| Crystal | Symmetry | Case | Method | Remark | Result | observed |
|---|---|---|---|---|---|---|
| Hf3Rh3SiGe2 | P-6 | - | GGA-PBEsol | doubtful: the cell and its end members may not have kept one structure | energy of mixing from HfRhGe and HfRhSi in the P-62m structure 0.663 meV/atom | - |
| GaAlP2 | R3m | neutral Ga vacancy, 28-atom cell, from the pure elements | MACE-MPA-0 (machine-learned potential) | - | formation energy 2.80 eV | - |
| WMo3S8 | Pmm2 | Br substituting for S (site 4 of 4), 1 in 16 | r2SCAN+D3(BJ) | - | lattice constant a 3.182 Å; lattice constant b 12.43 Å; lattice constant c 5.510 Å; mean distance from the doped site to its 3 nearest neighbours 2.648 Å; change in volume per atom 1.481 % | - |
| Sn2PbGeSi4O16 | Cm | - | rSCAN | doubtful: it includes the strain energy of another functional's geometry | formation energy -2.17 eV per atom | - |
| Ta4Zn5 | I4/mmm | - | vdW-DF-cx | - | density of states within about 0.4 eV of the Fermi level 0.497 states/eV per atom | - |
| ordered PbSe0.5S0.5 (110) | P4/mmm | 9.2 Å thick layer | GGA-PBE | - | electron affinity 3.70 eV | - |
| PbHgTe2 | P3m1 | sheet, 1 layer | rev-vdW-DF2 | - | ionization potential 5.39 eV | - |
| CsCl-type NiAl (110) | - | 6.1 Å thick layer | GGA-PBE | - | work function 4.73 eV | work function 4.81 eV (CsCl structure (B2), (110) face, photoemission low-energy cutoff) |
| Fe3Ge | Pm-3m | - | LDA | - | density of states within about 0.2 eV of the Fermi level 0.791 states/eV per atom; spin polarisation near the Fermi level -53.44 %; largest spin moment on one atom 2.245 μB | ordered moment 2.2 μB (for Fe, by magnetisation measurements) |
| GaAl5P6 | Pm | S_P defect (site 6 of 6), 1/12 substitution | LDA | doubtful | net spin moment of the cell 0.000 μB; largest spin moment on one atom 0.000 μB | - |
| SnSi3 | Pmma | - | GGA-PBEsol | - | density of states within about 0.4 eV of the Fermi level 0.149 states/eV per atom | - |
| PdPtS2 | I4_122 | - | MACE-MPA-0 (machine-learned potential) | - | volume 19.2 Å³ per atom | - |
| ordered GaP0.5As0.5 | C2 | - | PBE0 | - | computed band gap 2.30 eV | GaP0.5As0.5 (alloy, F-43m): band gap 2.0 eV (300 K) |
| CoNi2Si6 (100) | I4/mmm | 3.8 Å thick layer | GGA-PBE | - | density of states within about 0.2 eV of the Fermi level 0.505 states/eV per atom | - |
| Cd3HgSeTe3 | R3m | (11-20) surface, 4.5 Å film | GGA-PBEsol | - | electron affinity 3.62 eV | - |
| BaSeO3 | P21/m | (100) surface, 8.9 Å film | GGA-PBEsol | - | computed band gap 3.95 eV | - |
| ferroelectric LiNbO3 | - | neutral Li_Nb defect, 40-atom supercell | GGA-PBE | - | net spin moment of the cell 4 μB; largest spin moment on one atom 0.787 μB | - |
| LuNi2B2C | I4/mmm | - | GGA-PBE | - | density of states within about 0.4 eV of the Fermi level 0.381 states/eV per atom | - |
| HfTiSi2 | P21/m | (010) surface, 7.4 Å film | r²SCAN | - | density of states within about 0.2 eV of the Fermi level 0.523 states/eV per atom | - |
| MgCd2Zn3O6 | P31m | (10-10) surface, 10.2 Å film | r2SCAN+D4 | - | electron affinity 4.35 eV | - |
| sidorenkite (Na3MnCPO7) | - | - | GGA-PBE | - | computed band gap 2.29 eV | - |
| Ni3IrSi4 | Pm | Al substituting for Si (site 2 of 4), 12.5% Al | GGA-PBEsol | - | lattice constant a 5.302 Å; lattice constant b 3.247 Å; lattice constant c 5.829 Å; mean distance from the doped site to its 8 nearest neighbours 2.517 Å; change in volume per atom 0.510 % | - |
| beta-Ge3N4 | P63/m | (0001) surface, 4.6 Å film | HSE06@PBE | - | computed band gap 1.45 eV | - |
| ZnSiN2 | P3m1 | - | GGA-PBEsol | - | lattice constant a 3.041 Å; lattice constant c 5.206 Å; density 4.839 g/cm³; mean distance to the nearest neighbour 1.779 Å; shortest distance between two atoms 1.653 Å | - |